Simulation summary

When Cr2Mn3Al [P4/mmm] (at 10 GPa) is calculated with r2SCAN meta-GGA, the atomic volume is 10.8 A^3/atom.
When intermetallic NiCuAl4 [C2/m] is calculated with DFT-LDA, the atomic volume is 13.3 A^3/atom.
We ran rMS-RPBEl on intermetallic TiNiCo2 [P4/mmm] and found that its atomic volume is 11.6 A^3/atom.
We ran DFT-LDA on V7Si [I4/mmm] and found that its atomic volume is 12.5 A^3/atom.
When intermetallic MoCr4Al [F-43m] is calculated with revTPSS, the atomic volume is 12.5 A^3/atom.
When intermetallic Mo2Ru7Co3 [Pm] is calculated with SevenNet-0 (machine-learned potential), the atomic volume is 13.5 A^3/atom.
When Bi2Sb2Se3Te3 [Imm2] is calculated with PET-OMat-S (machine-learned potential), the atomic volume is 31.0 A^3/atom.
We ran DFT (PBEsol) on TaAs (tantalum arsenide) [Pnma] and found that its atomic volume is 17.4 A^3/atom.
When intermetallic LaNiBi [P63/mmc] is calculated with PET-OMat-S (machine-learned potential), the atomic volume is 25.1 A^3/atom.
When ScInS2 (scandium indium sulfide) [R3m] is calculated with TPSSh, the atomic volume is 22.4 A^3/atom.
We ran DFT (PBEsol) on La2InO2 [I4/mmm] (+1.6% biaxial strain in the (001) plane) and found that its atomic volume is 23.2 A^3/atom.
When intermetallic TiPt3Li2 [Cmmm] is calculated with DFT (PBEsol), the atomic volume is 13.6 A^3/atom.
When CdRhTe (cadmium rhodium telluride) [F-43m] is calculated with DFT (PBEsol), the atomic volume is 21.0 A^3/atom.
When In2Al3N3P2 [R3m] is calculated with SevenNet-0 (machine-learned potential) (remark: doubtful: it relaxed to a cell whose proportions differ from the given one's by over 8%), the atomic volume is 15.9 A^3/atom.
When Ba2CuO3 (barium copper oxide) [Immm] (biaxially strained by +2.4% in the (001) plane) is calculated with SCAN, the atomic volume is 17.5 A^3/atom.
In the lab, InTe (Fm-3m) shows a volume of 29.22 Å³/atom (diffraction). We ran DFT-LDA on InTe (indium telluride) [C2/m] and found that its atomic volume is 32.6 A^3/atom.